DFT results

We ran r2SCAN+U on LiFeVO4 (Imma) and found that its volume is 10 Å3/atom.
We ran r2SCAN meta-GGA on Ca3Si8H (R-3m) and found that its volume is 20 Å3/atom.
When Na2IrN (P3112) is calculated with r2SCAN meta-GGA, the volume is 18 Å3/atom.
We ran r2SCAN+rVV10 on Sc3SbS6 (P-3) and found that its volume is 23 Å3/atom.
When cubic YOF (F-43m) is calculated with PBE0, the volume is 13 Å3/atom. Measurements on YOF (R-3m) find a volume of 13.10 Å³/atom (diffraction).
When Ta36AgSi17C18 (P-6m2) is calculated with r2SCAN meta-GGA, the volume is 14 Å3/atom.
When Ca2Mg2Ta2O9 (P-3c1) is calculated with HSE06 hybrid DFT, the volume is 12 Å3/atom.
We ran HSE06 hybrid DFT on LiIO3 (lithium iodate) (Pnma) and found that its volume is 12 Å3/atom. Measurements on LiIO3 (P42/n) find a volume of 14.49 Å³/atom (diffraction).
When Fe4Ir3Al (P21/m) is calculated with r2SCAN meta-GGA, the volume is 13 Å3/atom.
We ran HSE06+D3 on GaClF2 (C2/m) and found that its volume is 16 Å3/atom.
When CaNd2Pt2 (R-3) is calculated with r2SCAN meta-GGA, the volume is 26 Å3/atom.
When GaV3O8 (Cm) is calculated with r2SCAN+U+rVV10, the volume is 11 Å3/atom.